1. Be₁₂Cr (space group No. 139): PBE near-Fermi-level density of states (DOS, window half-width ≈ 0.4 eV) 0.196 states/eV per atom, spin polarization near the Fermi level -6.70 %, maximum spin magnetic moment on a single atom 1.880 μ_B
2. Os2AgZn4Ga (space group R-3m): PBE near-Fermi-level density of states (DOS, window half-width ≈ 0.2 eV) 0.369 states/eV per atom
3. HgBa₂CuO₄ (space group No. 123), +3% biaxial strain in the (001) plane: MACE-MPA-0 (machine-learned potential) (remark: without LO-TO splitting) ω_max(Γ) 587 cm-1
4. Sc₃Al₂N₅ (space group No. 139): PET-MAD-S 1.6 (machine-learned potential) formation energy from the elements -1.78 eV atom⁻¹
5. Sn₂GeSiO₈ (space group No. 35): WC theoretical energy band gap 1.43 eV
6. Co3Pt2Cu2 (space group I4/mmm): PET-OMat-S (machine-learned potential) G_VRH 81.26 GPa, E_Hill 212.9 GPa, elastic stiffness coefficient c11 323.5 GPa, elastic stiffness coefficient c12 96.71 GPa, elastic stiffness coefficient c13 156.0 GPa, elastic stiffness coefficient c33 224.0 GPa
7. YBiCr2O6 (space group R3), +3.6% biaxial strain in the (0001) plane, other dimensions held: WC magnetization M 0.60 μ_B/atom
8. ReW₃Se₄Te₄ (space group No. 156): rVV10 near-Fermi-level density of states (DOS, window half-width ≈ 0.4 eV) 0.302 states/eV per atom, spin polarization near the Fermi level 14.32 %
9. Ba2BiNbO6 (space group P4/mmm): PBE lattice parameter along the a axis 4.324 Å, lattice constant c 8.645 Å, ρ_calc 6.908 g/cm3, average nearest-neighbor distance 2.265 Å, shortest bond length from Nb to its first coordination sphere 1.923 Å, longest Nb bond length in the first coordination shell 2.162 Å
10. GaAlSb₂ (space group No. 156): PBE V/N 30.1 Å³/atom
11. Pb₇S₄Se₃ (space group No. 166): PBE V/N 28.3 Å³/atom
12. In₂GaP₃ (space group No. 44), +4.5% shear strain between [010] and [001]: PBEsol average nearest-neighbor distance 2.418 Å, shortest bond length from P to its first coordination sphere 2.338 Å, longest P bond length in the first coordination shell 2.565 Å
13. L12 Cu3Au (space group Pm-3m): WC near-Fermi-level density of states (DOS, window half-width ≈ 0.2 eV) 0.294 states/eV per atom, average electron speed at the Fermi level 8.434 10⁵ m/s
14. Pb₂SnSe₃ (space group No. 47), at 1.5 GPa: PBEsol V/N 24.2 Å³/atom
15. In₃GaAl₄O₁₂ (space group No. 146): PBEsol hole conductivity effective mass (directional harmonic mean) 2.618 m_0
16. SrTiO3 (space group P4mm), at 5 GPa: PBEsol (remark: without LO-TO splitting) ω_max(Γ) 565 cm-1 [experimental value: SrTiO3 (cubic perovskite, Pm-3m) at ambient pressure: highest zone-centre phonon = 546.1 cm⁻¹ (single crystal, 300 K, FTIR reflectivity)]